{"formula": "MgCo6GaC2", "sg": "Fm-3m", "case": "no spin", "xc": "PBEsol", "mean atomic volume [Å3/atom]": 10.2}
{"formula": "Ti4Bi2NaRbO12", "sg": "Amm2", "case": "on the lattice of KNaBi2Ti4O12", "xc": "HSE06", "⟨d_NN⟩ [Å]": 1.952, "average distance from the Rb site to its 12 nearest neighbors [Å]": 2.924}
{"formula": "SbOBr", "sg": "P4/nmm", "xc": "r²SCAN+D3(BJ)", "threshold energy for strong absorption (10 per micrometer) [eV]": 3.260, "reflectance R at λ = 589 nm [%]": 23.69, "refractive index at 589 nm": 2.897, "imaginary part of the refractive index at 589 nm": 0.000, "refractive index at 193 nm": 1.540, "imaginary part of the refractive index at 193 nm": 2.157}
{"formula": "Cd2ZnC10N4O8H14Cl4", "sg": "P-1", "xc": "DSH", "theoretical bandgap [eV]": 6.34}
{"formula": "CSi3", "sg": "P-4m2", "xc": "PBEsol", "density of states within about 0.2 eV of the Fermi energy [states/eV per atom]": 0.089}
{"formula": "downeyite (SeO2)", "case": "at 1.5 GPa", "xc": "rev-vdW-DF2", "theoretical lowest direct band-gap energy E_dir [eV]": 3.561}
{"formula": "C20H16", "sg": "P-1", "case": "at 4.5 GPa", "xc": "r²SCAN+D3(BJ)", "mean atomic volume [Å3/atom]": 7.5, "experiment": "C20H16 (P-1) at ambient pressure: volume = 9.36 Å³/atom (143 K, diffraction)"}
{"formula": "Ta2BaSe2S4", "sg": "Cm", "xc": "MS-B86bl", "conduction-band effective mass [m0]": 0.95}
{"formula": "In2Al2Ga2Te5Se", "sg": "Cm", "xc": "rev-vdW-DF2", "mean atomic volume [Å3/atom]": 31.6}
{"formula": "C10H4F3NO2S", "sg": "P21/c", "case": "at 4 GPa", "xc": "LDA", "remark": "doubtful", "directionally averaged hole effective mass (harmonic mean) [m0]": 4.351}
{"formula": "Mg3CdTi4N8 (magnesium cadmium titanium nitride)", "sg": "P1", "xc": "r2SCAN", "mean atomic volume [Å3/atom]": 12.8}
{"formula": "In4Ga2As3Sb3", "sg": "P3m1", "xc": "r2SCAN", "bulk modulus B_0 [GPa]": 50}
{"formula": "SnS", "sg": "P21/m", "xc": "LDA", "bulk modulus B_0 [GPa]": 52, "experiment": "SnS (alpha): bulk modulus = 36.6 GPa"}
{"formula": "SnZnSe2 (tin zinc selenide)", "sg": "P3m1", "case": "at 2 GPa", "xc": "r²SCAN+D3(BJ)", "mean atomic volume [Å3/atom]": 25.8}
{"formula": "Mn-Fe-Co-Pd compound MnFeCo20Pd2", "sg": "Amm2", "xc": "SevenNet-0 (machine-learned potential)", "mean atomic volume [Å3/atom]": 11.3}
{"formula": "Co3Cu", "sg": "Pmmn", "xc": "EAM (force field)", "remark": "without LO-TO splitting", "top zone-centre optical mode [cm^-1]": 310}
{"formula": "Cu-Ag-Sn compound CuAgSn6", "sg": "R-3", "xc": "PET-OMat-S (machine-learned potential)", "remark": "without LO-TO splitting", "top zone-centre optical mode [cm^-1]": 175}
{"formula": "NaSnCl3 (sodium tin chloride)", "sg": "Cm", "xc": "PBEsol", "low-frequency dielectric constant": 24.0}
{"formula": "Ta4Mo2C3", "sg": "P3m1", "case": "on the lattice of Ta4Cr2C3", "xc": "r2SCAN", "bulk modulus B_0 [GPa]": 365}
{"formula": "ScSb3Se4Te2", "sg": "Cm", "case": "-1% uniaxial strain along [010]", "xc": "r²SCAN+rVV10", "directionally averaged hole effective mass (harmonic mean) [m0]": 0.606}
{"formula": "wolframite-type TaScO4", "sg": "P2/c", "xc": "HSE06", "cell parameter a [Å]": 4.808, "b-axis lattice constant [Å]": 5.694, "unit-cell parameter c [Å]": 5.116, "theoretical density [g cm⁻³]": 6.876, "⟨d_NN⟩ [Å]": 1.953, "conventional unit cell angle β [deg]": 91.48}
{"formula": "Ta-Pd compound Ta4Pd", "sg": "I4/m", "xc": "PET-OMat-S (machine-learned potential)", "enthalpy of formation [eV/atom]": -0.10}
{"formula": "Mn3Ga2Si (manganese gallium silicide)", "sg": "Cmmm", "xc": "PBEsol", "bulk modulus B_0 [GPa]": 166}
{"formula": "Nb-W-Re compound NbW2Re4", "sg": "I4mm", "xc": "r²SCAN+rVV10", "density of states within about 0.2 eV of the Fermi energy [states/eV per atom]": 0.765}